MgCoGe [P4/nmm] / DFT (r2SCAN) / density: 5.69 g/cc / E_hull (compound itself excluded from the hull): -1 meV atom⁻¹ / atomisation energy per atom: 3.65 eV atom⁻¹ / total DOS at the Fermi energy: 0.41 per eV per atom
TiCu4Al [P3m1] / the RPA on formation and cohesion (on r2SCAN's orbitals) (remark: from hcp Ti) / E_f (RPA): -0.124 eV atom⁻¹
Ba2 Nd1 O6 Ru1 [C2/m] / DFT (r2SCAN) / density: 6.66 g/cc / E_hull (compound itself excluded from the hull): -42 meV atom⁻¹
Mg2 Sb2 Sr1 [P-3m1] / r2SCAN+rVV10 / net magnetization: 0.00 μB/atom
Ni1 Sn1 Tm1 [Pnma] / DFT (r2SCAN) / formation enthalpy: -0.71 eV atom⁻¹
eta2-CuAl / DFT (r2SCAN) / shear modulus G: 79 GPa / modulus of elasticity in tension: 196 GPa [experiment: Young's modulus = 155 GPa]
Al1 N3 Sr3 [P6₃/m] / DFT (r2SCAN) / shear modulus G: 38 GPa / modulus of elasticity in tension: 94 GPa
SrCa4(PO4)3F [P21/m] / DFT (r2SCAN) / net magnetization: 0.00 μB/atom
HgCdSeS [R3m] / DFT (r2SCAN) / shear modulus G: 15 GPa / modulus of elasticity in tension: 41 GPa
Bi1 Cu1 O1 Se1 [P4/nmm] / DFT (r2SCAN) / formation enthalpy: -0.72 eV atom⁻¹
PbSb2O6-type SrSb₂O₆ / DFT (r2SCAN) / net magnetization: 0.00 μB/atom
Hf1 P2 Sr1 [R-3m] / DFT (r2SCAN) / volume per atom: 22.7 Å3/atom
O3 S1 Zn4 [Pmn2₁] / G0W0@HSE06 / min. Eg^dir (G0W0, HSE06 start): 3.42 eV / G0W0 offset of the lowest direct gap above the band gap (HSE06 starting point): 0.00 eV
Al1 O4 Ta1 [Pbcn] / DFT (r2SCAN) / calculated energy band gap: 3.90 eV
MgBe2Se3 [Cc] / DFT (r2SCAN) / shear modulus G: 36 GPa / modulus of elasticity in tension: 91 GPa
cubic TaC / DFT (r2SCAN) / shear modulus G: 232 GPa / modulus of elasticity in tension: 567 GPa [experiment: shear modulus = 221 GPa, Young's modulus = 579 GPa]